optB88-vdW run on HfS2 [P-3m1], on the lattice of HfSe2 finished: min. optical phonon freq. at Γ (imag. as negative) = 125.6 cm⁻¹
PBE run on Pt [Fm-3m] finished: average DOS within approximately ±0.2 eV of the Fermi level = 1.893 states/eV per atom, average vF = 4.097 10⁵ m/s, Voigt–Reuss–Hill shear modulus = 54.65 GPa, Young's modulus (Voigt–Reuss–Hill average) = 152.8 GPa, elastic tensor component C11 = 308.0 GPa, elastic tensor component C12 = 220.9 GPa [lab value: shear modulus = 61 GPa (fcc), Young's modulus = 168 GPa (293 K), C11 = 346.7 GPa (fcc, 298 K), C12 = 245.8 GPa (single crystal, 300 K, inelastic X-ray scattering)]